First-principles data

Formula & Space group & System & Functional & Result & measured \\
\hline
Cd3 S1 Te3 Zn1 & P3m1, no. 156 & - & PBE0 & theoretical smallest direct gap 1.519 eV & - \\
La2Ni4InSi3 & P-4m2 & - & MACE-MPA-0 (machine-learned potential) & energy of formation -0.66 eV per atom & - \\
Sr2CdH6 & P-3m1 & on the lattice of Sr2MgH6 & DFT-LDA & mean electron mass 0.33 electron masses & - \\
Ge1 In1 O3 & P$\bar{3}$1m, no. 162 & - & HSE06 hybrid DFT & energy of formation -1.58 eV per atom & - \\
NaCl-type HgSe & - & - & PET-MAD-S 1.6 (machine-learned potential) & energy of formation -0.11 eV per atom & HgSe (α, F-43m): formation enthalpy = -60 kJ/mol, or -0.311 eV/atom (298.15 K, third-law evaluation, gas flow vapour pressure) \\
Al1 Y4 Zn2 & R$\bar{3}$m, no. 166 & - & r²SCAN+SOC & density of states within about 0.2 eV of the Fermi level 0.976 states/eV per atom & - \\
Co1 Cu1 & P$\bar{6}$m2, no. 187 & at a pressure of 2 GPa & DFT-LDA & net moment 0.75 μB per atom & - \\
A-type Gd$_{2}$O$_{3}$ & - & +0.5% (10$\bar{1}$0) biaxial strain & SOGGA11 & largest spin moment on one atom 6.780 μB; energy relative to the unstrained cell 0.055 meV/atom; mean in-plane stress, positive in tension 0.361 GPa & - \\
N3 Nb1 Ta2 & P$\bar{6}$, no. 174 & (0001) in-plane biaxial strain of +1.5%, no out-of-plane cell relaxation & PET-OMat-S (machine-learned potential) & energy relative to the unstrained cell 11.27 meV/atom; mean in-plane stress, positive in tension 10.02 GPa & - \\
Nb2AlC MAX phase & P63/mmc & - & DFT (PBEsol) & volume 14.3 Å³ per atom & - \\
Ca1 Co4 Mg1 & F$\bar{4}$3m, no. 216 & -0.75% [001] uniaxial strain & PET-OMat-S (machine-learned potential) & energy relative to the unstrained cell 0.158 meV/atom; uniaxial stress, positive in tension -0.473 GPa & - \\
Al3 As1 Ga1 Sb3 & P3m1, no. 156 & +1% (10$\bar{1}$0) biaxial strain & r2SCAN meta-GGA & energy relative to the unstrained cell 2.093 meV/atom; mean in-plane stress, positive in tension 1.204 GPa & - \\
Hf1 S4 Se4 Zr3 & P3m1, no. 156 & - & r²SCAN+D3(BJ) & energy of formation -1.72 eV per atom & - \\
Hg3 Pd4 Ta2 & C2/m, no. 12 & using the Ta$_{2}$Pd$_{4}$Au$_{3}$ cell parameters & DFT (PBEsol) & density of states within about 0.2 eV of the Fermi level 0.571 states/eV per atom & - \\
Al6 As1 N1 P4 & P3m1, no. 156 & - & TM & mean electron mass 0.23 electron masses & - \\
Au3 Cu2 & R$\bar{3}$m, no. 166 & - & DFT (PBEsol) & volume 15.1 Å³ per atom & - \\
Al1 C1 Mo1 Ti1 & P$\bar{3}$m1, no. 164 & - & PET-OMat-S (machine-learned potential) & shear modulus (Hill average) 113.5 GPa; Young's modulus (Hill average) 274.5 GPa; elastic constant C11 294.9 GPa; elastic constant C12 76.15 GPa; elastic constant C13 88.10 GPa; elastic constant C33 324.4 GPa & - \\
Ba2 Bi1 O8 Sb3 & Cm, no. 8 & - & rev-vdW-DF2 & mean electron mass 2.07 electron masses & - \\
LiNbIrAl & P-42m & - & HSE06 hybrid DFT & density of states within about 0.4 eV of the Fermi level 0.129 states/eV per atom & - \\
Ca1 O6 Pb2 Zr1 & F$\bar{4}$3m, no. 216 & - & HSE06 hybrid DFT & lattice constant a 8.318 Å; density 7.405 g/cm³; mean distance to the nearest neighbour 2.236 Å & - \\
Cl6 Ge2 Pb1 & C2/m, no. 12 & - & rev-vdW-DF2 & volume 32.3 Å³ per atom & - \\
Ba1 O3 Pd1 & P6$_{3}$/mmc, no. 194 & - & N12 & mean electron mass 1.09 electron masses & - \\
SrZrIrAl & F-43m & - & HSEsol & theoretical smallest direct gap 1.549 eV; hole mass (harmonic mean over directions) 0.330 m_e & - \\
Cd1 Se1 & P6$_{3}$/mmc, no. 194 & initially NiAs-type & DFT-LDA & volume 22.3 Å³ per atom & Cd1 Se1 (P63mc): volume = 28.05 Å³/atom (diffraction) \\